With DFT (LDA), we obtain for a neutral Cd vacancy (site 5 of 8) in Cd8S3Se5 (space group P3m1) (48-atom cell) (remark: doubtful) a theoretical widest DOS gap near the Fermi level EF of 0.231 eV.
Calculations on a film with its surfaces parallel to the (101) planes of Sn2Rh (approx. thickness 11 Å, Pb instead of the outermost Sn) with HSEsol yield a theoretical energy band gap of 0.0 eV.
Calculations on a film with its surfaces parallel to the (100) planes of Rh2FeGe (film thickness ~8 Å, plane indexed on the ordered lattice, Mn replacing the outermost Fe atoms) with PBEsol+DMFT yield a theoretical energy band gap of 0.0 eV.
With rVV10, we obtain for phosphorus incorporated on the sulfur sublattice in In6Se5S (space group P3m1, #156) (substitution level 1/4) a theoretical HOMO-LUMO gap of 0.000 eV.
Calculations on HfZr3Zn2In5 (space group Pm) with DFT-r2SCAN yield an average volume per atom of 21 Å3/atom.
Calculations on Ag3AsO4 (space group R3c, #161) with DFT-HSE06 (remark: doubtful) yield an optical transition energy (median) of 9.150 eV.
With MS-B86bl, we obtain for a film with its surfaces parallel to the (001) planes of Sn4Ir4In2Ca (film thickness ~14 Å, plane indexed on the ordered lattice, Ge replacing the outermost Sn atoms) a work function of 4.8 eV.
With DFT-PBEsol, we obtain for V substituting for W (site 2 of 2) in TaW3Mo4 (space group Pmmm) (1 in 12) an average DOS within approximately ±0.4 eV of the Fermi level of 0.479 states/eV per atom.
Calculations on ZnZr2N(001) (space group Cmcm, #63) (film 6.6 angstroms in thickness) with r2SCAN+SOC yield a work function of 3.5 eV.
With rMS-RPBEl, we obtain for chromium incorporated on the vanadium sublattice in PtV2Si2 (space group P4/mbm, #127) (substitution level 1/12) (remark: doubtful) an average DOS within approximately ±0.4 eV of the Fermi level of 0.623 states/eV per atom, a spin polarization near EF of 2.44 %, a net magnetic moment of the simulation cell (spin only) of 1.825 μ_B and a maximum atom-resolved spin moment of 2.624 μ_B.
With DFT-r2SCAN, we obtain for a (110) film of YZr2Ga (about 8 Å thick (on the ordered crystal's own axes), with Ta for the outermost Zr) a work function of 3.4 eV.
Calculations on the (010) surface of FeSbSe (space group P21/c) (12.1 Å film) with DFT (LDA) (remark: doubtful: it includes the strain energy of another functional's geometry) yield a γ_surf of 1.2 J/m2.
Calculations on Al2IrV (space group Fm-3m, #225) with PBEsol+DMFT yield a largest screened d-shell local moment in the paramagnetic phase of 2.696 μ_B and a max. d-shell μ_inst of 3.024 μ_B.
With DFT-PBEsol, we obtain for a neutral Mn vacancy in β-MnO2 (space group P42/mnm) (24-atom cell) an average outward relaxation of the first-neighbor shell around the defect of 0.127 Å and a maximum displacement of a host atom from its unrelaxed position of 0.178 Å.
Calculations on a neutral vacancy on the chromium sublattice in orthorhombic perovskite CrScO3 (40-atom cell, μi = μi(pure element)) with DFT-r2SCAN (remark: not the ground state; doubtful) yield a formation energy E_f of 6.2 eV.
With r2SCAN+D3(BJ)-ATM, we obtain for a neutral vacancy on the scandium sublattice (next to 2 O, 1 P and 3 S) in Sc6P2S3O (space group P-1, #2) (36-atom cell, μi = μi(pure element)) a formation energy E_f of 1.3 eV.
Calculations on TiAg2MgS4 (space group I-4, #82) with RS-DDH yield a theoretical energy band gap of 2.3 eV.
With HSE06+D3(BJ), we obtain for a sheet of CuAsSe2 (space group Pnma) (2 layers) a theoretical energy band gap of 0.6 eV.
With PET-MAD-S 1.6 (machine-learned potential), we obtain for SnAuCa4N2(010) (space group Amm2, #38) (film 8.7 angstroms in thickness) a γ_surf of 1.1 J/m2.
With DFT-PBEsol, we obtain for the (100) surface of UOSe (space group P4/nmm) (3.8 Å film) an average distance from each atom to its closest neighbor of 2.431 Å, a vertical distance between the film's topmost and bottommost nuclei of 2.983 Å and a closest atom–atom distance of 2.231 Å.
With r2SCAN+rVV10, we obtain for AlTi2 (space group P6_3/mmc, #194) an average volume per atom of 16 Å3/atom.
With PET-OMat-S (machine-learned potential), we obtain for AgAu3Pt5Pd2 (space group Cm, #8) a polycrystalline shear wave velocity of 1.451 km s⁻¹ and a θD^el of 192.9 K.
Calculations on Pd4LaCaGe2(11-20) (space group P-6m2, #187) (film 10.9 angstroms in thickness) with DFT-HSE06 (remark: doubtful: it includes the strain energy of another functional's geometry) yield a γ_surf of 1.1 J/m2.
With DFT-r2SCAN, we obtain for a film with its surfaces parallel to the (11-20) planes of IrCuS2 (film thickness ~14 Å, plane indexed on the ordered lattice, Ti replacing the outermost Ir atoms) a theoretical energy band gap of 0.0 eV.
Calculations on VNa3Te4 (space group R3m, #160) with DFT-HSE06 yield a unit-cell edge length a of 11.21 Å, a c of 6.828 Å, a D_calc of 4.229 g/cc, an average distance from each atom to its closest neighbor of 2.773 Å and a mean separation ⟨d⟩ between vanadium and its 4 closest neighbors of 2.496 Å.
Calculations on a neutral vacancy on the zinc sublattice (next to 5 Cu and 3 Ni) in Zn3Cu2Ni (space group P-3m1, #164) (36-atom cell, μi = μi(pure element)) with DFT-PBEsol (remark: doubtful) yield a formation energy E_f of 1.6 eV.
Calculations on Al2EuGe2(11-20) (space group P-3m1, #164) (film 8.4 angstroms in thickness) with DFT-HSE06 (remark: doubtful) yield a CBM depth below vacuum of 3.3 eV.
With DFT-PBEsol, we obtain for B substituting for Si in Sr3Fe3Si2NbO14 (space group P321) (1 in 6) (remark: not the ground state) a theoretical widest DOS gap near the Fermi level EF of 0.587 eV and a theoretical HOMO-LUMO gap of 0.000 eV.
When FeBO3 (R-3c) is measured, the ordered moment is 4.7 μB (for Fe, at 77 K). With AM05, we obtain for calcite-type FeBO3 (space group R-3c) a maximum atom-resolved spin moment of 3.779 μ_B.
With rev-vdW-DF2, we obtain for zirconium incorporated on the tantalum sublattice (site 1 of 2) in SnTa4C2As (space group P-6m2, #187) (substitution level 1/16) (remark: doubtful: it includes the strain energy of another functional's geometry) a substitution energy E_sub of -0.9 eV.
With B1WC, we obtain for ordered Cd0.5Zn0.5O (space group P-4m2, #115) a theoretical widest DOS gap near the Fermi level EF of 1.214 eV and a theoretical HOMO-LUMO gap of 1.214 eV.
With DFT-HSE06, we obtain for a neutral native oxygen interstitial in TaPO5 (space group P4/nmm, #129) (28 atoms per supercell) a theoretical widest DOS gap near the Fermi level EF of 4.269 eV and a theoretical HOMO-LUMO gap of 4.269 eV.